DFT results

tetragonal NaLaZr2O6 [#123] by GGA-PBE (remark: doubtful) => electron band mass 0.58 m₀
trigonal BaMn2P2O8 [#147] by PBE+U => formation enthalpy -2.8 eV/atom
rhombohedral ScAlO3 [#161], at p = 4 GPa by rigid-ion Morse (force field) (remark: without LO-TO splitting) => highest phonon wavenumber at q = 0 (without LO–TO splitting) 846 cm⁻¹
rhombohedral ordered Mg0.5Zn0.5O [#166], biaxially strained by -1% in the (0001) plane by rigid-ion Morse (force field) => E(ε) − E(0) 2.150 meV per atom, average in-plane normal stress (+ tensile, − compressive) -3.816 GPa
phenacite-type Ge3N4, ε_biax = -1.5% in the (0001) plane, all other strains zero by PET-OMAD-S (machine-learned potential) => E(ε) − E(0) 7.906 meV per atom, average in-plane normal stress (+ tensile, − compressive) -7.008 GPa
θ-Al2O3 [C2/m], +1.5% uniaxial strain along [010] by GGA-PBE => cell volume per atom 10 Å³/atom; vs experiment: unstrained Al2O3 (C2/m): volume 9.37 Å³/atom (diffraction)
monoclinic Ir3Ni3Cd8 [#12] by SevenNet-0 (machine-learned potential) => G_H 21.56 GPa, Hill-averaged Young's modulus 60.01 GPa
rock-salt NaCl [#225], -3% [111] uniaxial strain by GGA-PBEsol => static ε_r 6; vs experiment: unstrained NaCl (rock-salt, Fm-3m): static permittivity 5.62